Simulation summary

crystal	symmetry	system	method	remark	result	experiment
SbTaAs2Cl2	No. 156	at 2 GPa	PBE+D3(BJ)	-	lattice constant a 3.430 Å; unit-cell parameter c 12.65 Å; calculated density 6.745 g/cm^3; mean distance to the closest neighbouring atom 2.673 Å; shortest Sb–neighbor distance in the first coordination shell 2.717 Å; longest Sb bond length in the first coordination shell 2.917 Å	-
HfZrGe2Se8	C222	at 1 GPa	DFT-PBEsol	-	lattice constant a 7.211 Å; unit-cell parameter b 12.30 Å; unit-cell parameter c 7.209 Å; calculated density 5.437 g/cm^3; mean distance to the closest neighbouring atom 2.540 Å; shortest Zr–neighbor distance in the first coordination shell 2.616 Å	-
RuCuAl2	No. 65	-1% biaxial strain in the (100) plane	DFT-PBEsol	-	lattice constant a 5.793 Å; unit-cell parameter b 23.80 Å; unit-cell parameter c 3.006 Å; calculated density 7.006 g/cm^3; mean distance to the closest neighbouring atom 2.545 Å; shortest Ru–neighbor distance in the first coordination shell 2.526 Å	-
Nb2CrSe4	No. 12	-	DFT-PBEsol	doubtful	lattice constant a 13.32 Å; unit-cell parameter b 3.341 Å; unit-cell parameter c 6.240 Å; calculated density 7.326 g/cm^3; mean distance to the closest neighbouring atom 2.477 Å; β (conventional cell) 115.3 deg	a = 14.03, b = 3.481, c = 6.28 Å (diffraction, on the paper's own axes)
ZrHf2S4Se2	No. 156	+1% biaxial strain in the (0001) plane	PBE+D3(BJ)	-	lattice constant a 3.688 Å; unit-cell parameter c 17.48 Å; calculated density 5.926 g/cm^3; mean distance to the closest neighbouring atom 2.581 Å; shortest Hf–neighbor distance in the first coordination shell 2.545 Å; longest Hf bond length in the first coordination shell 2.678 Å	-
Sr2Nd2Mn3O10	No. 139	-	PBE+U	-	lattice constant a 3.883 Å; unit-cell parameter c 28.21 Å	-
Mo4S2Se3Te3	No. 6	+0.75% uniaxial strain along [100]	PBE+D3(BJ)	-	lattice constant a 5.993 Å; unit-cell parameter b 3.296 Å; unit-cell parameter c 12.75 Å; calculated density 7.048 g/cm^3; mean distance to the closest neighbouring atom 2.557 Å; shortest Se–neighbor distance in the first coordination shell 2.514 Å	-
MoGeC2	No. 156	-	DFT-PBEsol	-	lattice constant a 3.188 Å; unit-cell parameter c 11.14 Å; calculated density 6.522 g/cm^3; mean distance to the closest neighbouring atom 1.977 Å; shortest Mo–neighbor distance in the first coordination shell 1.972 Å; longest Mo bond length in the first coordination shell 2.078 Å	-
TaZrP2	No. 156	at 6 GPa	DFT-PBE	-	lattice constant a 3.519 Å; unit-cell parameter c 7.645 Å; calculated density 6.767 g/cm^3; mean distance to the closest neighbouring atom 2.415 Å; P-site bond length averaged over the 4 nearest neighbours 2.454 Å	-
Ta2Nb4AsP5	No. 44	+1% uniaxial strain along [001]	DFT-r2SCAN	-	lattice constant a 3.338 Å; unit-cell parameter b 3.345 Å; unit-cell parameter c 34.89 Å; calculated density 8.213 g/cm^3; mean distance to the closest neighbouring atom 2.546 Å; shortest Ta–neighbor distance in the first coordination shell 2.526 Å	-
In5AlP6	No. 115	-	DFT-PBE	-	lattice constant a 4.156 Å; unit-cell parameter c 17.65 Å; calculated density 4.287 g/cm^3; mean distance to the closest neighbouring atom 2.534 Å; shortest In–neighbor distance in the first coordination shell 2.568 Å; longest In bond length in the first coordination shell 2.578 Å	-
TiMoN2	No. 174	+3% biaxial strain in the (0001) plane	DFT-PBEsol	-	lattice constant a 5.211 Å; unit-cell parameter c 5.469 Å; calculated density 6.655 g/cm^3; mean distance to the closest neighbouring atom 2.041 Å; shortest N–neighbor distance in the first coordination shell 2.000 Å; longest N bond length in the first coordination shell 2.126 Å	-
PtNiAgCu5	Pmm2	-	DFT-PBEsol	-	lattice constant a 3.599 Å; unit-cell parameter b 3.728 Å; unit-cell parameter c 7.378 Å; calculated density 11.40 g/cm^3; mean distance to the closest neighbouring atom 2.518 Å; shortest Ag–neighbor distance in the first coordination shell 2.586 Å	-
AgIn2	No. 139	at 1 GPa	DFT-PBE	-	lattice constant a 3.263 Å; unit-cell parameter c 12.79 Å; calculated density 8.229 g/cm^3; mean distance to the closest neighbouring atom 3.039 Å; shortest In–neighbor distance in the first coordination shell 3.039 Å; longest In bond length in the first coordination shell 3.359 Å	-
ilmenite (TiFeO3)	-	+2% uniaxial strain along [0001]	DFT-PBEsol	-	lattice constant a 4.997 Å; unit-cell parameter c 14.14 Å; calculated density 4.941 g/cm^3; mean distance to the closest neighbouring atom 1.922 Å; shortest O–neighbor distance in the first coordination shell 1.893 Å; longest O bond length in the first coordination shell 2.130 Å	unstrained TiFeO3 (ilmenite, R-3): a = 5.083, c = 14.04 Å, density = 4.72 g/cm³ (from specific gravity)
HgZnSSe	No. 160	-3.6% uniaxial strain along [0001]	DFT-PBEsol	-	lattice constant a 4.085 Å; unit-cell parameter c 19.55 Å; calculated density 6.646 g/cm^3; mean distance to the closest neighbouring atom 2.432 Å; shortest Se–neighbor distance in the first coordination shell 2.408 Å; longest Se bond length in the first coordination shell 2.593 Å	-
BaMnOF4	No. 43	-	PBE+U	-	lattice constant a 7.565 Å; unit-cell parameter b 27.89 Å; unit-cell parameter c 7.782 Å	-
rock-salt zirconium monocarbide	No. 225	at 20 GPa	DFT-PBEsol	-	lattice constant a 4.559 Å; calculated density 7.236 g/cm^3; mean distance to the closest neighbouring atom 2.280 Å; shortest C–neighbor distance in the first coordination shell 2.280 Å; longest C bond length in the first coordination shell 2.280 Å; ΔV/V0 -7.062 %	ZrC (cubic, Fm-3m) at ambient pressure: a = 4.698 Å, density = 6.73 g/cm³ (293 K)
Ag2CuSn	No. 11	+1% uniaxial strain along [001]	DFT-PBEsol	-	lattice constant a 4.860 Å; unit-cell parameter b 4.557 Å; unit-cell parameter c 6.071 Å; calculated density 9.830 g/cm^3; mean distance to the closest neighbouring atom 2.738 Å; shortest Cu–neighbor distance in the first coordination shell 2.693 Å	-
stannite-type Cu2HgSnSe4	-	-	DFT-r2SCAN	-	lattice constant a 5.864 Å; unit-cell parameter c 11.48 Å; calculated density 6.410 g/cm^3; mean distance to the closest neighbouring atom 2.473 Å; shortest Sn–neighbor distance in the first coordination shell 2.588 Å; longest Sn bond length in the first coordination shell 2.588 Å	a = 5.825 Å (tetragonal), density = 6.45 g/cm³ (tetragonal, experimental density)
SnSi2CGe2	No. 156	-1% biaxial strain in the (0001) plane	DFT-r2SCAN	-	lattice constant a 3.762 Å; unit-cell parameter c 9.369 Å; calculated density 4.802 g/cm^3; mean distance to the closest neighbouring atom 2.181 Å; shortest Ge–neighbor distance in the first coordination shell 2.336 Å; longest Ge bond length in the first coordination shell 2.642 Å	-
W2SSe2Te	No. 156	P3m1 order with 13% unlike pairs	r2SCAN+D3(BJ)	-	lattice constant a 3.321 Å; unit-cell parameter c 13.15 Å; calculated density 9.055 g/cm^3; mean distance to the closest neighbouring atom 2.526 Å	-
In6P5As	C222	-	DFT-PBE	-	lattice constant a 5.997 Å; unit-cell parameter b 17.98 Å; unit-cell parameter c 5.997 Å; calculated density 4.718 g/cm^3; mean distance to the closest neighbouring atom 2.589 Å; shortest In–neighbor distance in the first coordination shell 2.582 Å	-
Mo5B6	No. 65	-1.5% biaxial strain in the (001) plane	DFT-PBEsol	-	lattice constant a 3.021 Å; unit-cell parameter b 21.95 Å; unit-cell parameter c 3.173 Å; calculated density 8.597 g/cm^3; mean distance to the closest neighbouring atom 2.024 Å; shortest Mo–neighbor distance in the first coordination shell 2.277 Å	-